DFT (PBEsol) predicts that rock-salt InSe (Fm-3m) (remark: without LO-TO splitting) has a highest zone-center phonon of 100 cm-1. As measured, InSe (γ (3R), R3m) has a highest zone-centre phonon of 225 cm⁻¹ (single crystal, A1 nonpolar mode, Raman scattering). DFT (PBEsol) predicts that beta-Y₂Si₂O₇ (under biaxial strain of -0.75% in the (100) plane) (remark: without LO-TO splitting) has a highest zone-center phonon of 1054 cm-1. BEEF-vdW gives orthorhombic Bi₂O₂S (Pnnm, no. 58) (remark: without LO-TO splitting) a highest zone-center phonon of 510 cm-1. BLYP gives MgHfZn (P4/nmm) (remark: without LO-TO splitting) a highest zone-center phonon of 255 cm-1. r2SCAN+rVV10 predicts that rhombohedral Ge₃S₂SeTe₃ (R3, no. 146) (remark: without LO-TO splitting) has a highest zone-center phonon of 328 cm-1. DFT (PBEsol) gives karelianite (V₂O₃) (under biaxial strain of +2% in the (11-20) plane) (remark: without LO-TO splitting) a highest zone-center phonon of 603 cm-1. PET-OMat-S (machine-learned potential) predicts that hexagonal NbW₄VC₆ (P-6m2, no. 187) (remark: without LO-TO splitting) has a highest zone-center phonon of 744 cm-1. r2SCAN meta-GGA predicts that Na2La4Ta2S11O (P1) (at 3 GPa) (remark: without LO-TO splitting) has a highest zone-center phonon of 647 cm-1. r2SCAN+D3(BJ) predicts that orthorhombic SrO₂ (Cmcm, no. 63) (remark: without LO-TO splitting) has a highest zone-center phonon of 889 cm-1. As measured, SrO2 (I4/mmm) has a highest zone-centre phonon of 865 cm⁻¹ (powder, Raman). MACE-MPA-0 (machine-learned potential) predicts that Hg2Zn2SSe3 (R3m) (remark: without LO-TO splitting) has a highest zone-center phonon of 260 cm-1. HISS gives vacancy-ordered double perovskite Cs₂HfBr₆ (Fm-3m, no. 225) (remark: without LO-TO splitting) a highest zone-center phonon of 204 cm-1. HSE06 hybrid DFT gives orthorhombic SrMg₂Au (Cmcm, no. 63) (remark: without LO-TO splitting) a highest zone-center phonon of 229 cm-1.